Crystal & Symmetry & System & Theory & Remark & Result & expt. \\
\hline
SrSiAs$_{2}$O$_{8}$ & C2/m & - & SevenNet-l3i5+D3(BJ) (machine-learned potential) & - & isotropic shear modulus μ (Hill approximation) 51.84 GPa; Hill Young's modulus E$_{H}$ 125.9 GPa; Poisson's ratio (Hill) 0.215; polycrystalline longitudinal sound velocity 5.765 km s⁻¹; transverse acoustic velocity v$_{T}$ in polycrystalline form 3.475 km s⁻¹; Debye temperature from elastic constants 490.5 K & - \\
zirconium sulfocarbide MAX phase (11$\bar{2}$0) & - & 6.8 Å thin film & LDA & - & theoretical bandgap 0.00 eV & bulk Zr2CS (211 MAX phase, hexagonal, P63/mmc): band gap 0 eV (metallic, no gap) \\
ScTi2Ir9 & P4/mmm & neutral Ir vacancy (site 1 of 4), 48-atom cell, from the pure elements & r²SCAN & - & formation energy 2.40 eV & - \\
W$_{2}$SnS$_{5}$Te & Cm & - & rVV10 & - & V/N 22.6 Å³ per atom & - \\
Zr$_{4}$InN$_{2}$ & Cmcm & - & r²SCAN & - & mean density of states in a window of roughly ±0.4 eV centred on E$_{F}$ 0.366 states/eV per atom & - \\
CoPdCuSn & P3m1 & Ni-on-Co substitution (Ni$_{Co}$), site fraction 1/9 & HSE06 & - & mean density of states in a window of roughly ±0.4 eV centred on E$_{F}$ 0.347 states/eV per atom & - \\
CaPtIn$_{5}$ & P4/mmm & - & r2SCAN+SOC & - & mean density of states in a window of roughly ±0.4 eV centred on E$_{F}$ 0.320 states/eV per atom & - \\
MoNi$_{5}$ (10$\bar{1}$0) & P$\bar{6}$2m & 11.3 Å thin film & r2SCAN+rVV10 & - & mean density of states in a window of roughly ±0.2 eV centred on E$_{F}$ 1.125 states/eV per atom & - \\
Sc$_{4}$AgCu (110) & P4/mmm & 9.1 Å thin film & HISS & - & total magnetic moment per atom 0.11 μ_B/atom & - \\
La$_{2}$Pd$_{2}$Pb & P4/mbm & Au-on-Pd substitution (Au$_{Pd}$), site fraction 1/12 & PBEsol & - & mean density of states in a window of roughly ±0.4 eV centred on E$_{F}$ 0.602 states/eV per atom & - \\
PtNiCu$_{2}$ & I$\bar{4}$m2 & neutral Cu monovacancy (V$_{Cu}$) (site 1 of 2), 32 atoms per supercell, pure elements as reference & r²SCAN & doubtful: the cells may be in different spin or electronic states, so their differences needn't come from the stated change & formation energy 0.89 eV & - \\
La4InTe3 & I4/mmm & - & HSE06 & - & mean density of states in a window of roughly ±0.4 eV centred on E$_{F}$ 0.333 states/eV per atom & - \\
CaPtPdGa2 & P4/nmm & (100) surface, 8.2 Å film & LDA & doubtful: it includes the strain energy of another functional's geometry & surface energy γ 1.26 J/m² & - \\
Magnéli phase Ti$_{6}$O$_{11}$ & - & - & r²SCAN & - & mean density of states in a window of roughly ±0.4 eV centred on E$_{F}$ 0.427 states/eV per atom; spin polarisation near the Fermi level 52.95 %; largest local spin magnetic moment μ$_{spin}$ 0.389 μ_B & - \\
KIrS$_{2}$ (11$\bar{2}$0) & R$\bar{3}$m & 5.6 Å thin film & r²SCAN & - & surface energy γ 0.96 J/m² & - \\
CsYSnCl$_{6}$ (11$\bar{2}$0) & P312 & 3.6 Å thin film & r²SCAN & doubtful: it includes the strain energy of another functional's geometry & surface energy γ 0.19 J/m² & - \\
Mg$_{6}$ZnAl & P3m1 & neutral Zn-on-Mg antisite (Zn$_{Mg}$) (site 2 of 2), supercell size: 72 atoms & HSE06 & - & mean density of states in a window of roughly ±0.4 eV centred on E$_{F}$ 0.342 states/eV per atom & - \\
MnNi$_{14}$As & P4/mmm & neutral Ni monovacancy (V$_{Ni}$) (site 5 of 5), 32 atoms per supercell, pure elements as reference & SevenNet-0 (machine-learned potential) & - & formation energy 0.89 eV & - \\
BaPdAg$_{2}$ & R$\bar{3}$m & - & HSEsol & - & theoretical bandgap 0.00 eV & - \\
SrMgAu2Ga2 & P-3m1 & - & LDA & - & mean density of states in a window of roughly ±0.2 eV centred on E$_{F}$ 0.355 states/eV per atom & - \\
Pb$_{3}$SSe$_{2}$ (010) & P2$_{1}$/m & 8.5 Å thin film & TPSS & - & CBM depth below vacuum 3.28 eV & - \\
LaRuGe (100) & P4/nmm & 12.9 Å thin film & LDA & - & workfunction 3.42 eV & - \\
Zr$_{2}$V$_{3}$Mn & R$\bar{3}$m & Hf-on-Zr substitution (Hf$_{Zr}$), site fraction 1/8 & r2SCAN+rVV10+SOC & - & mean density of states in a window of roughly ±0.4 eV centred on E$_{F}$ 1.019 states/eV per atom & - \\
BaSrPtSi & R3m & (11-20) surface, 6.4 Å film & PET-MAD-S 1.6 (machine-learned potential) & - & surface energy γ 0.63 J/m² & - \\
LaScZnIn & P4$_{2}$/mmc & - & PBEsol & - & ΔH$_{f}$ -0.28 eV per atom & - \\
YCo4Sn2Ge4 & I-42m & (001) surface, 4.2 Å film & HSE06 & - & theoretical bandgap 0.00 eV & - \\
Ti$_{4}$CoBi$_{2}$ & I4/mcm & - & HSEsol & - & theoretical bandgap 0.00 eV & - \\
Pt$_{3}$Pd$_{2}$Cu (10$\bar{1}$0) & P$\bar{3}$m1 & 4.7 Å thin film & r²SCAN & - & workfunction 5.43 eV & - \\
Ti$_{3}$RuPd$_{4}$ (110) & P4/mmm & 6.7 Å thin film & HSE06 & - & theoretical bandgap 0.00 eV & - \\
AuAgIn & I4mm & neutral Ag vacancy, 27-atom cell, from the pure elements & r²SCAN & - & formation energy 0.10 eV & - \\
Zr$_{3}$Si$_{5}$C$_{8}$ & P3m1 & B-on-C substitution (B$_{C}$) (site 5 of 8), site fraction 1/24 & HSEsol & - & theoretical maximum bandgap in the neighbourhood of the Fermi energy 1.239 eV; theoretical energy separation between the highest filled and lowest empty states 1.239 eV; total spin moment per cell 1 μ_B; largest local spin magnetic moment μ$_{spin}$ 0.332 μ_B & - \\
TiRh$_{4}$Zn$_{2}$Ge & P4/mmm & Si-on-Ge substitution (Si$_{Ge}$), site fraction 1/4 & r²SCAN & - & lattice constant a 4.205 angstrom; lattice parameter c 6.116 angstrom; average distance from the dopant site to its 8 nearest neighbors 2.546 angstrom; change in average atomic volume -0.571 % & - \\